MACE-MPA-0+D3(BJ) (machine-learned potential) run on ZnSiO3 in C2/m finished: mean atomic volume = 10.7 Å³ per atom [observed: ZnSiO3 (C2/c): volume = 11.05 Å³/atom (diffraction)]
GW (G0W0@PBE) run on Mg₂ZnO₃ in P3̄m1, #164, -1.5% [0001] uniaxial strain, lateral dimensions fixed finished: computed min. direct gap = 5.325 eV
GW (G0W0@PBE) run on SnF4 in I4/mmm finished: computed energy gap = 6.72 eV
DFT (PBEsol) run on BaAg2SnS4 in I222, +0.5% biaxial strain in the (001) plane (remark: doubtful: the gap is so narrow that the bands may be inverted) finished: hole effective mass (harmonic mean over directions) = 0.389 mₑ
PET-OMat-S (machine-learned potential) run on rutile tin dioxide in P4₂/mnm, #136, -2% axial strain in the [001] direction finished: mean atomic volume = 12.6 Å³ per atom [observed: unstrained SnO2 (P42/mnm): volume = 11.92 Å³/atom (diffraction)]
hybrid DFT (HSE06) run on tetradymite-type Sb2SeTe2 in R-3m, +2% biaxial strain in the (0001) plane (remark: doubtful: the step to a band edge, which was taken from another method's bands, may not hold here) finished: computed energy gap = 0.00 eV [observed: unstrained Sb2SeTe2 (R-3m): band gap = 0.34 eV (296 K, optical transmission)]
PET-OMAD-S (machine-learned potential) run on tetragonal tungsten trioxide in P4/ncc, #130 finished: mean atomic volume = 13.7 Å³ per atom [observed: volume = 13.74 Å³/atom (diffraction)]
WC run on CaIrO3-type gallium oxide in Cmcm, #63 (remark: doubtful: the pseudopotential, basis or grid may have caused an error) finished: ΔE relative to C2/m = 219.9 meV atom⁻¹
PET-OMat-S (machine-learned potential) run on TaVMoO₈ in Cm, #8, -2% axial strain in the [001] direction finished: strain energy per atom = 2.036 meV atom⁻¹, uniaxial tensile stress (negative in compression) = -2.426 GPa
rev-vdW-DF2 run on WMoSe₂Te₂ in P3m1, #156, -1.5% axial strain in the [112̄0] direction finished: a-axis length = 3.413 Å, lattice parameter c = 13.63 Å, ρ = 8.449 g/cm3, ⟨dNN⟩ = 2.606 Å, minimum distance from W to its nearest neighbors = 2.554 Å, maximum distance from W to its first-shell neighbors = 2.730 Å
DFT (PBE) run on Ca₂PF in P3̄m1, #164 finished: electron effective mass = 0.26 mₑ
optB88-vdW run on δ1-molybdenum mononitride finished: average DOS within approximately ±0.2 eV of the Fermi level = 0.547 states/eV per atom, average electron speed at the Fermi level = 6.225 10⁵ m/s
DFT (PBE) run on ordered GeS₁.₂₅Se₀.₇₅ in Cm, #8 (remark: doubtful) finished: average DOS within approximately ±0.4 eV of the Fermi level = 0.243 states/eV per atom
DFT (PBEsol) run on MnZnTe₂ in Pnnm, #58 (remark: doubtful: it includes the strain energy of another functional's geometry) finished: ΔHf = -0.03 eV per atom
DFT (PBEsol) run on CaSnMoO6 in P312 (remark: without LO-TO splitting) finished: highest Γ-point phonon frequency = 732 cm^-1
GW (G0W0@PBE) run on hexagonal gallium phosphide finished: computed energy gap = 1.89 eV [observed: GaP (wurtzite, P63mc): band gap = 2.13 eV (nanostructure, 4 K)]
DFT (PBE) run on MgZrO₃ (magnesium zirconate) in Cm, #8, biaxially strained by -2.4% in the (001) plane (remark: doubtful) finished: hole effective mass (harmonic mean over directions) = 2.045 mₑ
DFT (r2SCAN) run on TaVWN₃ in Amm2, #38, 1.5 GPa finished: average DOS within approximately ±0.2 eV of the Fermi level = 0.412 states/eV per atom
DFT (PBE) run on ZrGe₂SiO₈ in Pmmm, #47 finished: ρ = 5.301 g/cm3, ⟨dNN⟩ = 1.885 Å, a-axis length = 2.945 Å, unit-cell edge length b = 6.394 Å, lattice parameter c = 6.531 Å, average of the 6 shortest interatomic distances from the Zr site = 2.055 Å
PET-MAD-S 1.6 (machine-learned potential) run on rutile titanium dioxide finished: mean atomic volume = 10.4 Å³ per atom [observed: volume = 10.38 Å³/atom (diffraction)]
DFT-LDA run on La₂NiSiS₆ in P4/mmm, #123 (remark: doubtful: it includes the strain energy of another functional's geometry) finished: ΔHf = -1.30 eV per atom
DFT (r2SCAN) run on MoReTe4, sheet finished: vacuum work function = 4.54 eV
DFT-LDA run on ScNbZr2F6 in Amm2, at 6 GPa finished: computed energy gap = 0.00 eV
MACE-MPA-0 (machine-learned potential) run on fluorite-type nickel disilicide, (001) in-plane biaxial strain of +2.4%, no out-of-plane cell relaxation finished: strain energy per atom = 15.27 meV atom⁻¹, mean in-plane stress σ∥ (positive = tensile) = 7.071 GPa
DFT-LDA run on fcc scandium dihydride, biaxially strained by +3% in the (001) plane finished: min. optical phonon freq. at Γ (imag. as negative) = 1007 cm^-1
DFT (r2SCAN) run on TiOsP in P-62m (remark: doubtful: the average over energy may be far from the value at the Fermi level itself, and can even change the other way) finished: average DOS within approximately ±0.2 eV of the Fermi level = 0.660 states/eV per atom
PET-OMAD-S (machine-learned potential) run on Pb₂HgSn₂Te₅ in P4mm, #99, biaxially strained by -1% in the (001) plane finished: strain energy per atom = 1.892 meV atom⁻¹, mean in-plane stress σ∥ (positive = tensile) = -0.965 GPa
DFT-LDA run on Sr₂HfZrO₆ in Amm2, #38 finished: ρ = 6.578 g/cm3, ⟨dNN⟩ = 2.136 Å, a-axis length = 8.156 Å, unit-cell edge length b = 5.764 Å, lattice parameter c = 5.810 Å, average of the 4 shortest interatomic distances from the Zr site = 2.034 Å
WC run on Te (tellurium) in Pm3̄m, #221, (001) in-plane biaxial strain of +2%, no out-of-plane cell relaxation finished: average DOS within approximately ±0.2 eV of the Fermi level = 0.571 states/eV per atom, average electron speed at the Fermi level = 15.37 10⁵ m/s
DFT (PBEsol) run on Au₃Sb in P6̄m2, #187 finished: ρ = 15.41 g/cm3, ⟨dNN⟩ = 2.874 Å, a-axis length = 3.097 Å, lattice parameter c = 9.242 Å, minimum nearest-neighbour distance for Au = 2.826 Å
DFT (PBEsol) run on MnFe2Co in Pmmm, -2.25% uniaxial strain along [100] finished: mean atomic volume = 10.9 Å³ per atom
DFT (r2SCAN) run on SnGe₂O₆ in C2/c, #15, biaxially strained by +1% in the (001) plane (remark: without LO-TO splitting) finished: highest Γ-point phonon frequency = 985 cm^-1